Simulation summary

Ga$_4$GeSb$_2$Se in I-42m, no. 121
functional: HSE06
theoretical E$_g$: 0.72 eV

half-Heusler SnPdTi
functional: HSE06
theoretical E$_g$: 0.73 eV

MgGeAs2 in I-42d
functional: HSE06+D3
theoretical E$_g$: 1.78 eV

MoCu$_6$O$_8$ in Pm-3, no. 200
functional: HSE06
theoretical E$_g$: 2.51 eV

pyrochlore Sc$_2$Mn$_2$O$_7$
functional: HSE06
theoretical E$_g$: 2.95 eV

NdCaB$_{12}$ in Fm-3m, no. 225
functional: r2SCAN
remark: 4f levels left out
theoretical E$_g$: 0.00 eV

ordered Mg$_{0.4}$Zn$_{0.6}$Te in C2, no. 5
functional: DD-r²SCANH with spin-orbit coupling
theoretical E$_g$: 2.79 eV

ordered AgCd$_{0.5}$Zn$_{1.5}$InS$_4$ in P1, no. 1
functional: HSE06
theoretical E$_g$: 2.16 eV

Ag2InGaTe4 in I-4
functional: G0W0 with spin-orbit coupling
theoretical E$_g$: 0.93 eV
observed: AgGa0.5In0.5Te2 (alloy, I-42d): band gap 1.16 eV (film, 295 K, optical absorption edge)

La$_2$GeS in I4$_1$/amd, no. 141
functional: HSE06
theoretical E$_g$: 0.00 eV

rhombohedral AlBiO$_3$
functional: r2SCAN
theoretical E$_g$: 3.41 eV

RbGe$_3$As$_3$ in Pnma, no. 62
functional: HSE06
theoretical E$_g$: 1.58 eV

SnAg$_2$Rb$_2$Te$_4$ in Fmm2, no. 42
functional: TASK
theoretical E$_g$: 0.94 eV

chalcopyrite CdSiAs$_2$
functional: TASK
theoretical E$_g$: 1.73 eV
observed: band gap 1.52 eV

Sb$_2$SeS$_2$ in Pnma, no. 62, start: r²SCAN
functional: GW (G0W0 from r²SCAN)
theoretical E$_g$: 0.35 eV
observed: Sb2SeS2 (alloy, Pnma): band gap 1.42 eV (film, optical transmission)

CeHf3O8 in P-1
functional: HSE06
theoretical E$_g$: 3.93 eV

double perovskite CuSr$_2$TeO$_6$
functional: HSE06
theoretical E$_g$: 3.11 eV

double perovskite UMgSr$_2$O$_6$
functional: HSE06
theoretical E$_g$: 4.04 eV

Ga2AlAs3 in I-4m2
functional: HSE06
theoretical E$_g$: 1.82 eV

rhombohedral InSe
functional: r²SCAN+rVV10
theoretical E$_g$: 0.78 eV
observed: band gap 1.32 eV (rhombohedral, indirect)

MgSb$_4$O$_9$ in P2/c, no. 13
functional: HSE06
theoretical E$_g$: 3.56 eV

EuGe2-type CaSi$_2$ in P-3m1, no. 164
functional: rev-vdW-DF2
theoretical E$_g$: 0.00 eV
observed: CaSi2 (6-layer polytype, R-3m): band gap 0 eV (metallic, no gap)

MgLu$_2$S$_4$ thiospinel
functional: HSE06
theoretical E$_g$: 2.89 eV

Al$_2$C$_3$N$_6$ in R-3c, no. 167
functional: evGW0
theoretical E$_g$: 5.81 eV